Formula & Space group & System & measured & Method & Remark & Result \\
\hline
demicheleite-(Br) (bismuth thiobromide) & - & (100) biaxial strain, ε = +1.5% & - & PBE+D3(BJ) & - & distance from Bi to its farthest first-shell neighbor 3.055 Å; relative change in the (100) interplanar spacing -1.221 % \\
SiGe & R-3m & - & - & HSE06@PBE & - & theoretical minimum direct energy gap 1.588 eV \\
MgMn2S4 & Fd-3m & - & - & SevenNet-0 (machine-learned potential) & - & mean atomic volume 19.5 Å3/atom \\
TaSnS2Se2 & - & sheet & - & LDA & - & lattice parameter along the a axis 3.528 Å; cell length b 6.522 Å; mean nearest-neighbour (NN) spacing 2.497 Å; thickness between the outermost atoms 3.062 Å; minimum first-shell coordination distance d_min of S 2.415 Å; distance from S to its farthest first-shell neighbor 2.698 Å \\
zinc tin trioxide (ZnSnO3) & R3c & (0001) biaxial strain, ε = +3% & - & GGA-PBE & without LO-TO splitting & highest phonon wavenumber at q = 0 (without LO–TO splitting) 603 cm^-1 \\
O6Pb2RuSn & I4/m & - & - & GGA-PBEsol & - & density of electronic states g(E) within roughly 0.2 eV on either side of the Fermi level 0.454 states/eV per atom; spin polarization around the Fermi energy -87.70 %; maximum atom-resolved spin moment 1.307 μB \\
zincblende zinc(II) sulfide & F-43m & under 1.5 GPa & ZnS (F-43m) at ambient pressure: volume 19.09 Å³/atom (diffraction) & GGA-PBEsol & - & mean atomic volume 18.9 Å3/atom \\
Co6Fe7Ni & P2/m & - & - & GGA-PBEsol & doubtful: it includes the strain energy of another functional's geometry & ΔEf 0.01 eV per atom \\
Nb3MoS8 & Cm & -1.2% biaxial strain in the (100) plane & - & PBE+D3(BJ) & - & distance from Nb to its farthest first-shell neighbor 2.471 Å; relative change in the (100) interplanar spacing 0.430 % \\
Bi2Sb4Te9 & - & 2D sheet, biaxially strained in plane by -2% & - & GGA-PBE & - & E_vac − E_CBM 4.11 eV \\
Zr2Co2PSb & R3m & at 1.5 GPa & - & GGA-PBE & - & mean atomic volume 17.0 Å3/atom \\
Al2C4Ti3V3 & P-3m1 & - & - & r²SCAN & - & ΔEf -0.79 eV per atom \\